Simulation summary

| Crystal | Space group | System | experiment | Method | Remark | Result |
|---|---|---|---|---|---|---|
| Sc2Pt3Sn | P-3m1, #164 | Al on the Sn site, 1 in 6 | - | HSE06 | - | density of states within about 0.4 eV of the Fermi level 0.373 states/eV per atom |
| Sc3HfO6 | P2_1/m, #11 | - | - | MACE-MPA-0 (machine-learned potential) | - | shear modulus (Hill average) 74.21 GPa; Young's modulus (Hill average) 194.2 GPa; Poisson's ratio (Hill average) 0.308; longitudinal speed of sound in a polycrystal 6.639 km/s; transverse speed of sound in a polycrystal 3.493 km/s; elastic Debye temperature 520.1 K |
| CaMgHg2Zn3S7 | Cm | - | - | MACE-MPA-0 (machine-learned potential) | - | volume 24 Å³/atom |
| TaMn4Al3 | P4/mmm, #123 | (1 1 0) slab, 10.6 Å film | - | PBEsol | - | net magnetic moment 0.9 μB/atom |
| Sc5AgSe6S2 | R3m | - | - | r²SCAN | - | volume 24 Å³/atom |
| HfV3Al2C2 | P3m1, #156 | Ti on the vanadium site (site 3 of 3), 1 in 12 | - | AM05 | doubtful: it includes the strain energy of another functional's geometry | substitution energy -0.4 eV |
| Zr2TiS3Se3 | - | 2D slab | - | TM | - | electron affinity 5.4 eV |
| Li3Tl | Fm-3m, #225 | neutral Li vacancy (next to 4 Li and 4 Tl), 32-atom cell, Li-rich | - | PBEsol | - | formation energy 1.0 eV |
| Ru2CoCuAl4 | P4mm, #99 | (1 1 0) slab, 10.5 Å film | - | r²SCAN | doubtful: it includes the strain energy of another functional's geometry | surface energy 2.0 J/m2 |
| ordered Ge0.8Si0.2 | I4_1/amd, #141 | (1 0 1) slab, 11.8 Å film, hydrogen-capped | Ge0.8Si0.2 (hexagonal (lonsdaleite, 2H) random alloy, P63/mmc): band gap 0.57 eV (nanostructure, 4 K, photoluminescence) | HSE06 | - | computed smallest direct gap 1.453 eV; surface energy relative to the bulk and H2 molecules 0.258 J/m² |
| Au4InSn2 | Pbam, #55 | - | - | r²SCAN | doubtful | density of states within about 0.4 eV of the Fermi level 0.296 states/eV per atom |
| Mo3Co2PtAl2 | Pm, #6 | neutral Al vacancy (12-fold site), 32-atom cell | - | PBEsol | - | mean outward shift of the defect site's first shell of neighbours -0.051 Å; largest shift of a host atom 0.212 Å |